We ran SevenNet-l3i5 (machine-learned potential) on AlNbCSi in R3m (remark: doubtful: it relaxed to a cell whose proportions differ from the given one's by over 8%; without LO-TO splitting) and found that its highest zone-center phonon is 596 cm⁻¹.
When rock-salt NbC in Fm-3m is calculated with revPBE (remark: without LO-TO splitting), the highest zone-center phonon is 513 cm⁻¹. Measurements on it find a zone-centre TO phonon of 17 THz (zone-centre optical mode, TO and LO not distinguished).
When Al6Sb5As in Pm (-3% uniaxial strain along [100]) is calculated with r2SCAN, the electron effective mass is 0.23 electron masses.
When w-boron nitride ((0001)-plane biaxial strain: -0.75%) is calculated with PET-OMAD-S (machine-learned potential) (remark: without LO-TO splitting), the highest zone-center phonon is 1144 cm⁻¹. Experiment gives unstrained BN (hexagonal, AA' stacking, P63/mmc) a highest zone-centre phonon of 1366 cm⁻¹ (Raman spectroscopy).
When Pt8GeSi3 in Pm is calculated with r2SCAN, the density of states within about 0.4 eV of the Fermi level is 0.152 states/eV per atom.
We ran PBEsol on IrNi3Si4 (iridium nickel silicide) in Pm and found that its volume is 12.5 Å³ per atom.
We ran PBE on Ge2STe in P4/mmm and found that its volume is 23.8 Å³ per atom.
We ran PBEsol on Ni5AuSn2 intermetallic in Amm2 and found that its volume is 13.4 Å³ per atom.
We ran PBEsol on ZrS2 in P21/c (+1.5% uniaxial strain along [001]) and found that its lattice constant a is 6.048 Å, its lattice constant b is 6.306 Å, its lattice constant c is 6.394 Å, its density is 4.291 g/cm³, its mean distance to the nearest neighbour is 2.517 Å and its shortest distance from Zr to its first shell of neighbours is 2.467 Å. In the lab, unstrained ZrS2 (hexagonal, P-3m1) shows a density of 3.82 g/cm³ (theoretical density).
When Ge8SSe5Te2 in Pm is calculated with LDA, the electron effective mass is 0.21 electron masses.
When Sr2FeWO6 in Fm-3m is calculated with r2SCAN, the density is 6.802 g/cm³, the mean distance to the nearest neighbour is 2.118 Å, the lattice constant a is 7.931 Å and the mean distance from the Fe site to its 6 nearest neighbours is 2.031 Å.
When Ba3Ru2O7 in I4/mmm is calculated with LDA (remark: doubtful), the largest spin moment on one atom is 0.071 μB.
When Ni3Al (trinickel aluminide) in P-3m1 is calculated with SevenNet-0 (machine-learned potential), the formation energy is -0.19 eV per atom. In the lab, Ni3Al (Pm-3m) shows a formation enthalpy of -153 kJ/mol (298 K, Knudsen effusion mass spectrometry).
When MgO (magnesia) in P4_2/mnm is calculated with rigid-ion Morse (force field), the lowest optical phonon at the zone centre (negative if imaginary) is 71.17 cm⁻¹.
We ran PBEsol on tetragonal perovskite BTO (ε = +1% along [001], all other strain components zero) and found that its mean distance to the nearest neighbour is 2.087 Å, its shortest distance from Ba to its first shell of neighbours is 2.793 Å and its longest distance from Ba to its first shell of neighbours is 2.921 Å.
We ran SevenNet-0 (machine-learned potential) on Fe3Co2Ni intermetallic in P-3m1 and found that its elastic constant C11 is 163.3 GPa, its elastic constant C12 is 79.35 GPa, its elastic constant C13 is 50.09 GPa, its elastic constant C33 is 206.3 GPa and its elastic constant C44 is 18.61 GPa.
We ran vdW-DF-cx on NbWO5 in Amm2 and found that its density of states within about 0.2 eV of the Fermi level is 0.461 states/eV per atom.
When LuYO3 (lutetium yttrium oxide) in P3m1 (using the LaYO3 cell parameters) is calculated with PBEsol, the hole mass (harmonic mean over directions) is 0.890 m_e.
When In2GaAlAs4 in Pmm2 is calculated with PBE, the shear modulus (Hill average) is 30.72 GPa, the Young's modulus (Hill average) is 77.57 GPa, the Poisson's ratio (Hill average) is 0.263, the Vickers hardness (empirical estimate) is 4.638 GPa, the longitudinal speed of sound in a polycrystal is 4.409 km/s and the transverse speed of sound in a polycrystal is 2.501 km/s.
When Pb2HfTiO6 in Imm2 is calculated with MACE-MPA-0 (machine-learned potential), the formation energy is -2.59 eV per atom.
We ran EAM (force field) on Al2Cu intermetallic in I4/mcm (P = 9 GPa) and found that its volume is 14.4 Å³ per atom. When Al2Cu (I4/mcm) at ambient pressure is measured, the volume is 14.96 Å³/atom (diffraction).
When Zn2ZrTiO6 in C2/m is calculated with RPBE+U, the theoretical band gap is 2.69 eV.
When GaSn2N (gallium tin nitride) in P6_3/mmc is calculated with PET-OMAD-S (machine-learned potential), the elastic constant C44 is 15.37 GPa, the Poisson's ratio (Hill average) is 0.347, the longitudinal speed of sound in a polycrystal is 3.508 km/s, the transverse speed of sound in a polycrystal is 1.696 km/s and the elastic Debye temperature is 213.8 K.
We ran PBEsol on RuFe intermetallic in Cmmm and found that its magnetic moment is 1.63 μB per atom.
We ran r²SCAN+D3(BJ) on MgCdZn2O4 in Pm (+4.5% shear strain between [100] and [010]) and found that its theoretical band gap is 1.19 eV.
When LaTiAl4 in P6/mmm (+1.5% uniaxial strain along [11-20]) is calculated with PBEsol, the volume is 19.8 Å³ per atom.
When Rb2V8O17 (rubidium vanadium oxide) in C2/m is calculated with PBE+U, the magnetic moment is 0.30 μB per atom.
We ran vdW-DF-cx on Pd2AuAg intermetallic in C2/m (P = 5 GPa) and found that its density of states at the Fermi level is 0.520 states/eV per atom and its mean Fermi velocity is 5.667 10⁵ m/s.
We ran PBEsol on Na3Sb (sodium antimonide) in P6_3/mmc (using the Na3As cell parameters) and found that its theoretical band gap is 0.83 eV. In experiments on unstrained Na3Sb (α, P63/mmc), the band gap is 1.1 eV.
When GaAlN2 (gallium aluminum nitride) in R3m (ε = +1.5% along [11-20], all other strain components zero) is calculated with PBEsol, the theoretical smallest direct gap is 2.528 eV.
When L12 La3In is calculated with RPBE, the theoretical band gap is 0.00 eV. As measured, it has a band gap of 0 eV (a metal, no gap).
When AuCuAl4 in I422 (+2% uniaxial strain along [001]) is calculated with r2SCAN, the density of states within about 0.2 eV of the Fermi level is 0.334 states/eV per atom.